Compound & Symmetry & Method & Remark & Computed bandgap energy [eV] & experiment \\
\hline
K3SmAs2S8 & C2/c & r2SCAN+rVV10 & 4f levels left out & 2.00 & band gap 2.2 eV (UV/vis/NIR spectroscopy) \\
Ba4LaMn3O12 & R-3m & HSE06 & - & 0.00 & - \\
CsSi3O6(OH) & P212121 & HSE06 & - & 6.64 & - \\
beta-MgMoO4 & - & HSE06 & - & 5.20 & optical gap 4.97 eV (the energy at which the edge's Urbach tails converge, from 100 to 500 K, by optical absorption, on a single crystal) \\